{"compound": "rorisite (CaFCl)", "space_group": "No. 129", "method": "PW91", "theoretical band gap [eV]": 5.66}
{"compound": "gallium sesquioxide", "space_group": "No. 148", "method": "GLLB-SC", "theoretical band gap [eV]": 4.98, "experiment": "Ga2O3 (monoclinic, C2/m): band gap 4.9 eV"}
{"compound": "HfSnS2Se2", "space_group": "Cm", "system": "+2.4% biaxial strain in the (001) plane, other dimensions held", "method": "PBEsol", "theoretical band gap [eV]": 0.00}
{"compound": "cubic perovskite sodium metatantalate", "method": "PW91", "theoretical band gap [eV]": 2.44, "experiment": "NaTaO3 (perovskite, Pnma): band gap 4.0 eV (powder, solid-state synthesis at 850 °C)"}
{"compound": "chromium(III) vanadate-III", "system": "(010)-plane biaxial strain: +2.4%, cell clamped out of plane", "method": "PBEsol", "remark": "not the ground state", "theoretical band gap [eV]": 0.52, "experiment": "CrVO4 (Cmcm): optical gap 2.62 eV (from a Tauc plot for direct transitions, at room temperature, by optical absorption, on a pressed polycrystalline pellet)"}
{"compound": "ordered SrZr0.5Hf0.5O3", "space_group": "No. 87", "method": "HSE06@PBE", "theoretical band gap [eV]": 5.65}
{"compound": "YSc2N3", "space_group": "Cmcm", "method": "HSE06", "theoretical band gap [eV]": 1.55}
{"compound": "anatase hafnium(IV) oxide", "system": "(001) biaxial strain, ε = +0.5%", "method": "HSE06@PBE", "theoretical band gap [eV]": 6.23, "experiment": "unstrained HfO2 (monoclinic, P21/c): band gap 6.0 eV (approximate)"}
{"compound": "titanium(IV) oxide", "space_group": "No. 14", "system": "in the HfO2 lattice", "method": "HSE06+D3(BJ)-ATM", "theoretical band gap [eV]": 3.91, "experiment": "unstrained TiO2 (phase not stated): band gap 3.0 eV (bulk)"}
{"compound": "NaLiSiH6", "space_group": "No. 216", "system": "+1% strain applied along the [111] axis", "method": "GW (G0W0@PBE)", "theoretical band gap [eV]": 3.82}
{"compound": "ordered GaP0.2Sb0.8", "space_group": "No. 82", "method": "HSE06@PBE", "theoretical band gap [eV]": 1.02}
{"compound": "MnCdTe2", "space_group": "R3m", "system": "no spin", "method": "PBE", "theoretical band gap [eV]": 0.00, "experiment": "MnCdTe2 (alloy, F-43m): band gap 2.2 eV (293 K, optical absorption edge)"}
{"compound": "tetrairon mononitride", "space_group": "No. 215", "method": "r2SCAN", "theoretical band gap [eV]": 0.00}
{"compound": "SnPtSe4", "system": "two-dimensional (2D) nanosheet, +1% equibiaxial in-plane strain", "method": "HSE06@PBE", "theoretical band gap [eV]": 1.55}
{"compound": "monoclinic Cu2GeS3", "space_group": "Cc", "method": "PBE", "remark": "doubtful: the gap is so narrow that the bands may be crossed or inverted", "theoretical band gap [eV]": 0.09, "experiment": "band gap 1.59 eV (exciton photoluminescence)"}
{"compound": "Cd3SeTe2", "space_group": "P3m1", "method": "B3PW91", "theoretical band gap [eV]": 1.26}
{"compound": "rock-salt GaN", "space_group": "Fm-3m", "system": "+0.8% uniaxial strain along [111]", "method": "HSE06@PBE", "theoretical band gap [eV]": 1.36, "experiment": "unstrained GaN (P63mc): band gap 3.39 eV (300 K)"}
{"compound": "InB3N2P2", "space_group": "P3m1", "method": "PBEsol+D3(BJ)", "theoretical band gap [eV]": 0.00}
{"compound": "InGaAlAs3", "space_group": "No. 8", "method": "PBE0@PBE", "theoretical band gap [eV]": 1.94}
{"compound": "InAlN2", "space_group": "P3m1", "system": "-0.5% biaxial strain in the (0001) plane", "method": "HSE06@PBE", "theoretical band gap [eV]": 2.04, "experiment": "Al0.5In0.5N (alloy, wurtzite, P63mc): optical gap 2.56 eV (film, sputtered on sapphire, degenerate n-type 10^20-10^21 cm-3, Burstein-Moss shifted)"}
{"compound": "Hg6SeSTe4", "space_group": "No. 21", "method": "PBE+D3(BJ)", "theoretical band gap [eV]": 0.00}
{"compound": "CoNiGeSi", "space_group": "No. 25", "system": "(010) biaxial strain, ε = +2.4%", "method": "r2SCAN", "theoretical band gap [eV]": 0.00}
{"compound": "WMo2S6", "space_group": "No. 156", "system": "-2% strain applied along the [11-20] axis", "method": "PBE0@PBE", "theoretical band gap [eV]": 1.99}
{"compound": "TaMo3S6Se2", "space_group": "No. 6", "system": "(001) biaxial strain, ε = -1%", "method": "PBE+D3(BJ)", "theoretical band gap [eV]": 0.00}